C4N5S3 (P-1, no. 2), under 4 GPa
functional: DFT (r2SCAN)
computed Eg: 0.00 eV

AuYOS (Cmme, no. 67), under biaxial strain of +2% in the (001) plane, other dimensions fixed
functional: rVV10
computed Eg: 0.57 eV

Y2SSe2 (C2/m)
functional: hybrid DFT (HSE06)
computed Eg: 2.23 eV

Al6Se5S (P3m1)
functional: rev-vdW-DF2
computed Eg: 1.18 eV

InMnZr2 (P4/mmm, no. 123), under 7.5 GPa
functional: DFT (r2SCAN)
computed Eg: 0.00 eV

RhIn3 (P42/mnm), at 2 GPa
functional: DFT (LDA)
computed Eg: 0.00 eV

Al2Te3 (I4_1md, no. 109), +3.6% axial strain in the [110] direction
functional: revPBE0
computed Eg: 3.14 eV
lab value: unstrained Al2Te3 (hexagonal, P63mc): band gap 2.3 eV

wurtzite BeO, shear strain of +5.4% between the [11-20] and [1-100] directions
functional: hybrid DFT (HSE06)
computed Eg: 9.48 eV
lab value: unstrained BeO (wurtzite, P63mc): band gap 10.6 eV

Ga3In2P4As (Cm, no. 8), under 6 GPa
functional: GW (G₀W₀@r2SCAN)
computed Eg: 1.94 eV

orthorhombic Cu2BaSe2
functional: evGW@r2SCAN
computed Eg: 1.28 eV
lab value: optical gap 1.8 eV (roughly, at room temperature, by optical transmission and diffuse reflectance, on a polycrystal)

PdGeSe4 (P2/m, no. 10), biaxially strained by +2% in the (100) plane
functional: HSE06+D3(BJ)
computed Eg: 0.00 eV

TiSiO4 (I4_1/a, no. 88), +1.5% axial strain in the [110] direction
functional: revTPSS
computed Eg: 2.55 eV

C3H6Cl6Si3 (P-1, no. 2), under 0.5 GPa
functional: DD-RSH-CAM
computed Eg: 8.62 eV

vacancy-ordered double perovskite Cs2TeBr6 (Fm-3m, no. 225)
functional: DFT (r2SCAN)
computed Eg: 2.25 eV
lab value: optical gap 2.2 eV (optical)

MgAu2SiS3Se (Cm, no. 8)
functional: hybrid DFT (HSE06)
computed Eg: 1.95 eV

CrNbN (P4/nmm, no. 129)
functional: WC
computed Eg: 0.00 eV

SnBa (P6_3/mmc, no. 194), same cell size and shape as BaBi
functional: hybrid DFT (HSE06)
computed Eg: 0.00 eV

IrYGe2 (Cmcm, no. 63), under 6 GPa
functional: hybrid DFT (HSE06)
computed Eg: 0.00 eV

NiCoRu4Ta2 (P4/mmm, no. 123), uniaxial strain ∥ [001]: -3%, transverse dimensions constant
functional: mBEEF
computed Eg: 0.00 eV

ZnAu4Zr2Y (R-3m, no. 166)
functional: DFT (LDA)
computed Eg: 0.00 eV

PtTiGe (P-43m, no. 215)
functional: M11-L
computed Eg: 0.00 eV

SiI3F (Pnma), at 4.5 GPa
functional: SCAN+rVV10
computed Eg: 3.15 eV

Ni3Ge (Fm-3m)
functional: hybrid DFT (HSE06)
computed Eg: 0.00 eV

VNiSi (Pnma)
functional: rSCAN
computed Eg: 0.00 eV